DFT results

When rhombohedral ordered Sn<sub>0.25</sub>Ge<sub>0.75</sub> (No. 160) is calculated with GGA-PBEsol, the lowest optical phonon at the zone centre (negative if imaginary) is 38.01 cm⁻¹.

We ran GGA-PBEsol on orthorhombic Ag<sub>2</sub>AlF<sub>5</sub> (No. 71) and found that its volume is 12.8 Å³ per atom.

We ran PET-OMAD-S (machine-learned potential) on tetragonal ZrZn<sub>2</sub>Ga (No. 139) and found that its bulk modulus is 93 GPa.

When hexagonal BaCdOTe (No. 186) is calculated with mBJ, the calculated band gap is 2.81 eV.

When TiNb3Mo2C3 (P3m1) is calculated with optPBE-vdW, the volume is 13.5 Å³ per atom.

We ran DD-r2SCANH on Tl2SeSO5 (P1) and found that its calculated band gap is 5.54 eV.

When rhombohedral Ta<sub>3</sub>Mo<sub>2</sub> (No. 166) is calculated with EAM (force field), the bulk modulus is 214 GPa.

When monoclinic Sc<sub>2</sub>CuAgSn<sub>2</sub>S<sub>6</sub> (No. 8) (+1% uniaxial strain along [100]) is calculated with GGA-PBEsol (remark: without LO-TO splitting), the highest zone-center phonon is 361 cm⁻¹.

When rhombohedral Rh<sub>5</sub>Sn (No. 155) is calculated with r²SCAN, the phonon-limited resistivity at 300 K is 73.1 μΩ cm.

When delta′-Ti<sub>2</sub>N (+1% biaxial strain in the (001) plane) is calculated with HSE, the volume is 12.6 Å³ per atom. When unstrained Ti2N (I41/amd) is measured, the volume is 12.58 Å³/atom (diffraction).

When Zr3Cu4Ga2 (P-62m) is calculated with HISS, the calculated band gap is 0.00 eV.

When hexagonal Fe<sub>3</sub>GaSi<sub>2</sub> (No. 191) (+1.6% biaxial strain in the (0001) plane) is calculated with PBEsol+DMFT, the largest lasting moment of a d shell in the paramagnet is 1.084 μB, the largest instantaneous moment of a d shell is 1.941 μB and the mass enhancement of the quasiparticles is 2.774.